Calculated properties

fluorine (Fmmm), at 4 GPa; TASK; calculated smallest direct gap 3.597 eV
Pb2GeBr6 (R-3m); DD-RSH-CAM; calculated smallest direct gap 3.496 eV
C10H2Cl2O2S2 (P21/c), at 4 GPa; MVS; calculated smallest direct gap 0.569 eV
ZnSiCl6 (R-3); evGW0@r2SCAN; calculated smallest direct gap 4.924 eV
ordered Mg0.5Zn0.5O (R-3m); HSE06@PBE; calculated smallest direct gap 4.843 eV; vs experiment: Mg0.5Zn0.5O (alloy, P63mc): band gap 4.5 eV (film)
GaAl4PAs4 (Imm2), on the lattice of InAl4PAs4; r2SCAN-L; calculated smallest direct gap 1.605 eV
strontium lanthanum copper sulfide (SrLaCuS3) (Cmcm), uniaxial strain ∥ [010]: -1.6%; PBEsol; calculated smallest direct gap 1.551 eV; vs experiment: unstrained SrLaCuS3 (alloy, Pnma): band gap 1.86 eV (diffuse reflectance)
yttrium indium lead chloride (YInPbCl6) (P312); r2SCAN0; calculated smallest direct gap 5.640 eV
Sb4TeSe3Cl4 (P3m1); rVV10; calculated smallest direct gap 0.742 eV
yttrium scandate (Pnma), uniaxial strain ∥ [100]: +1.5%; v2-sregTM; calculated smallest direct gap 4.635 eV
strontium magnesium oxide (SrMgO4) (C2); RS-DDH; calculated smallest direct gap 6.593 eV; median energy of the optical transitions 13.13 eV
C4H7BrINS2 (Cc), -4.5% uniaxial strain along [100]; r2SCAN+rVV10; calculated smallest direct gap 2.839 eV